DFT results

r2SCAN+rVV10 run on CdCl2-type manganese chloride (remark: not the ground state) finished: net magnetic moment μ = 1.67 μB per atom
PBE+U run on Gd5Ge2Sn2 (#64) finished: maximum site-projected spin moment = 7.050 μB
PBE+D3(BJ) run on Mo3S5Se3W (#6), +3% uniaxial strain along [010], other dimensions held finished: energy difference ΔE with respect to the unstrained lattice = 10.21 meV atom⁻¹, uniaxial stress σ (positive in tension) = 5.746 GPa
PBE run on CoAs2 (P21/c) finished: mean atomic volume = 15.8 Å3/atom; vs experimental value: volume = 15.42 Å³/atom (diffraction)
PET-MAD-S 1.6 (machine-learned potential) run on C4GeSn5 (#44) finished: bulk modulus K = 106 GPa
PBE+D3(BJ) run on S2Se4Zr3 (#12), on the lattice of Sn3S2Se4 finished: average distance from each atom to its closest neighbor = 2.628 angstrom, mean bond length between the Zr site and its 6 nearest neighbours = 2.659 angstrom
r2SCAN run on cubic ClCsO4, +1% uniaxial strain along [110], other dimensions held (remark: doubtful) finished: mh* (harmonic average over directions) = 3.729 m₀
PBEsol run on YAlO3 (yttrium orthoaluminate) (#74) finished: effective mass of electrons = 0.79 m₀